Computed values

1. Ba3 O7 Zr2 in #139: HSE06 calculated least direct gap 4.87 eV, density 6.13 g/cm³, energy above competing phases -1 meV/atom
2. B1 Li1 Se2 in #122: r2SCAN net magnetic moment 0.00 μB per atom
3. Br8 Nb1 Rb1 in #119: HSEsol calculated least direct gap 2.53 eV, density 2.81 g/cm³, energy above competing phases 82 meV/atom
4. La3 N6 V2 in #139, spin-paired calculation: r2SCAN volume 13.8 Å³ per atom [experiment: La3 N6 V2 (I4/mmm): volume = 14.01 Å³/atom (diffraction)]
5. Co2 In1 Zr1 in #225: PBE volume 15.5 Å³ per atom
6. Sr3Mn2O7 in I4/mmm, no spin: PBE formation energy -2.19 eV per atom
7. γ-indium monoselenide in #160: a fit to the RPA's screening (on r²SCAN's bands) inverse range of the screening 1.16 Å⁻¹
8. K₂ZnBr₄ (potassium tetrabromozincate) in #4: r²SCAN+rVV10 density 3.43 g/cm³, cohesive energy 2.95 eV/atom
9. Os2 Y1 in #227: r2SCAN density 14.51 g/cm³, cohesive energy 7.07 eV/atom, states at Fermi level 1.046 per eV per atom
10. ordered K₁.₅Na₁.₅AuS₂ in #155: HSE06 volume 27.8 Å³ per atom
11. Ag3 Cs1 P2 Tl2 in #166: HSE06 calculated least direct gap 1.44 eV
12. Cu1 Lu1 Te5 Zn3 in #156: HSE06 calculated least direct gap 1.94 eV
13. A15 vanadium-gallium: PBE density 6.75 g/cm³, energy above competing phases -60 meV/atom, cohesive energy 4.87 eV/atom, states at Fermi level 1.87 per eV per atom [experiment: density = 6.64 g/cm³ (x-ray lattice parameters)]
14. B1 Mn2 Ta1 in #225: r2SCAN net magnetic moment 0.50 μB per atom
15. CaSnO₃ (calcium tin oxide) in #148: r2SCAN electronic permittivity by r2SCAN 3.56
16. LiScP2Se6 in P-31c: HSEsol formation energy -0.85 eV per atom